Simulation summary

According to r2SCAN, Y₂CrN [R3̄m] has a formation energy from the elements of -0.67 eV atom⁻¹. According to PBEsol, Mn₂Fe₂HfZrSi₄ [C222] has a D(E) averaged from about 0.4 eV below to about 0.4 eV above EF of 0.687 states/eV per atom, a spin polarization ratio near the Fermi energy of -34.09 % and a maximum spin magnetic moment on a single atom of 1.927 μB. According to LDA, SbS [P-3m1] (+2.25% shear strain between [11-20] and [0001]) has a computed band gap Eg of 0.00 eV. Measurements on KAuTe (P63/mmc) find a volume of 30.36 Å³/atom (diffraction). According to HSE06, KAuTe [P6₃/mmc] has an average volume per atom of 31.7 Å^3/atom.